DFT results

InGaN2 (space group P3m1), -3% uniaxial strain along [11-20] by PBE+D3 => atomic volume 13.7 Å3/atom
Hf2GeSiO8 (space group P3m1) by MACE-MPA-0 (machine-learned potential) => atomic volume 24.2 Å3/atom
magnesite (MgCO3) (space group R-3c) by RPBE => atomic volume 10.1 Å3/atom; vs lab value: volume = 9.32 Å³/atom (diffraction)
Ga3P2As (space group P3m1), at 6 GPa by GFN1-xTB (tight binding) => atomic volume 21.2 Å3/atom